Simulation summary

lithium calcium orthosilicate (Li₂CaSiO₄) [P3₁21]
functional: rigid-ion Morse (force field)
average volume per atom: 11.1 Å³/atom
experiment: Li2CaSiO4 (I-42m): volume 10.33 Å³/atom (diffraction)

double perovskite Cs2CuBiCl6 [Fm-3m]
functional: r2SCAN
average volume per atom: 28.9 Å³/atom

BiO₆Pb₂V [P4/mmm]
functional: PBEsol
remark: not the ground state
average volume per atom: 14.0 Å³/atom
experiment: BiO6Pb2V (Pc): volume 16.36 Å³/atom (diffraction)

CGe₃Si₄ [Amm2]
functional: PET-OMAD-S (machine-learned potential)
average volume per atom: 18.0 Å³/atom

BeKSb [P6₃mc]
functional: PET-OMat-S (machine-learned potential)
average volume per atom: 31.2 Å³/atom

TiCu [R-3m]
functional: PBEsol
average volume per atom: 13.8 Å³/atom
experiment: TiCu (P4/mmm): volume 14.08 Å³/atom (diffraction)

zinc manganese oxide (ZnMn₂O₄) [Imma], +1% equibiaxial strain in (001)
functional: PBE
average volume per atom: 11.0 Å³/atom
experiment: unstrained ZnMn2O4 (I41/amd): volume 10.80 Å³/atom (diffraction)

CoO₄Pb₂Zn [P4/mmm]
functional: rVV10
average volume per atom: 15.8 Å³/atom

Ag₃Ni [P4/mmm], -0.5% uniaxial strain parallel to [110]
functional: EAM (force field)
average volume per atom: 15.9 Å³/atom

fluorite-type AuGa₂
functional: PBEsol
average volume per atom: 18.8 Å³/atom
experiment: volume 18.57 Å³/atom (diffraction)

ordered Al₀.₅Ga₁.₅O₃ [R3], +1.5% equibiaxial strain in (0001)
functional: GFN1-xTB (tight binding)
average volume per atom: 10.5 Å³/atom

AlBiO₆Pb₂ [Fm-3m], pressurized to 4 GPa
functional: PBEsol
average volume per atom: 12.4 Å³/atom

ordered Rb₀.₅K₀.₅Ag [Fm-3m], pressurized to 2 GPa
functional: PET-OMAD-S (machine-learned potential)
average volume per atom: 30.3 Å³/atom

MgCu2-type Al₂Sc
functional: PBEsol
average volume per atom: 17.8 Å³/atom

H₂O₃Sn₂ [R-3]
functional: SevenNet-0+D3(BJ) (machine-learned potential)
remark: doubtful: the cells may differ in a second way, such as a distortion that only some of them made, so their differences needn't come from the stated change
average volume per atom: 13.4 Å³/atom

BInNP [P3m1]
functional: PBEsol
average volume per atom: 13.7 Å³/atom

BGaInN₄Sc [P2/m]
functional: PET-OMat-S (machine-learned potential)
average volume per atom: 13.4 Å³/atom

AlAsB₃P₃ [P3m1]
functional: PBEsol
average volume per atom: 14.0 Å³/atom

bismuth antimonate (BiSbO₄) [Cmmm], pressurized to 4 GPa
functional: PBE
average volume per atom: 14.4 Å³/atom
experiment: BiSbO4 (C2/c) at ambient pressure: volume 12.86 Å³/atom (293 K, diffraction)

Ga3N2As [P3m1], -1% biaxial strain in the (0001) plane
functional: r2SCAN
average volume per atom: 14.5 Å³/atom

NbTe4 [P4/mcc]
functional: PBE
average volume per atom: 30.4 Å³/atom
experiment: volume 28.88 Å³/atom (diffraction)

Au₃NaS₂ [C2/m], pressurized to 1.5 GPa
functional: PBE
average volume per atom: 23.0 Å³/atom

Zn2PH [P-6m2], at 6 GPa
functional: AM05
average volume per atom: 14.9 Å³/atom

ordered Zr₀.₇₅Hf₀.₂₅O₂ [P-4m2], +0.75% equibiaxial strain in (001)
functional: PBE
average volume per atom: 11.5 Å³/atom

CoGe₂Ni [Pmn2₁]
functional: PBEsol
average volume per atom: 12.9 Å³/atom

Bi₄Cu₃Gd₃ [I-43d]
functional: PBE+U
average volume per atom: 24.4 Å³/atom

MgW [Cmmm], +1.5% biaxial strain in the (001) plane
functional: PBEsol
average volume per atom: 17.0 Å³/atom
experiment: unstrained MgW (P2/c): volume 32.58 Å³/atom (diffraction)

AuBiSeTe [R3m]
functional: PW91
average volume per atom: 27.0 Å³/atom

Hf3Nb2O10 [I4/mmm], +1.2% biaxial strain in the (001) plane
functional: PBEsol
average volume per atom: 10.5 Å³/atom

Ge2CSe6 [C222]
functional: PBE
average volume per atom: 31.4 Å³/atom

Bi₂FeO₆Sc [R3], +1.5% equibiaxial strain in (0001)
functional: PET-OMat-S (machine-learned potential)
remark: not the ground state
average volume per atom: 13.7 Å³/atom

Al₂LaO₆Y [I-42m], -1.2% uniaxial strain parallel to [110]
functional: PBEsol
average volume per atom: 10.4 Å³/atom